Computed values

## Pd<sub>2</sub>Na (space group Fd-3m)
r²SCAN results
volume: 17.7 Å³ per atom

## SrSiN<sub>2</sub> (space group R-3m)
r²SCAN results
density-of-states mass of the electrons: 1.01 mₑ
electron mass in the lightest direction: 0.41 mₑ
electron mass in the heaviest direction: 0.42 mₑ
electrons' distance to the next band at their edge: 3.14 eV
density-of-states mass of the holes: 0.53 mₑ
hole mass in the lightest direction: 0.24 mₑ

## Cs2Ge3O7 (space group P-421m), gap: G0W0
the Bethe-Salpeter equation (on r2SCAN's bands) results
binding energy of the lowest singlet exciton by the Bethe-Salpeter equation: 0.852 eV
height of the first bright exciton above the lowest singlet: 0.000 meV
separation of the lowest singlet from the first that isn't dark: 0.000 meV
total oscillator strength of the first bright exciton: 0.37 per nm³
best-polarised oscillator strength of the first bright exciton: 0.6 per nm³
height of the lowest singlet exciton above the lowest triplet: 181.1 meV

## Pd<sub>2</sub>SrH<sub>3</sub> (space group I4/mmm)
GGA-PBEsol results
formation energy: -0.50 eV per atom

## calcite-type GaBO3 (space group R-3c)
HSE results
volume: 8.6 Å³ per atom
experiment: volume = 8.53 Å³/atom (100 K, diffraction)

## SiBr2Cl4 (space group P1)
r2SCAN+rVV10 results
formation energy: -1.04 eV per atom

## TlHgF2 (space group C2/m)
r²SCAN results
electronic permittivity: 4.45

## demicheleite-(Br) (bismuth sulfobromide)
HSE results
calculated band gap: 2.70 eV
experiment: optical gap = 1.96 eV (optical absorption)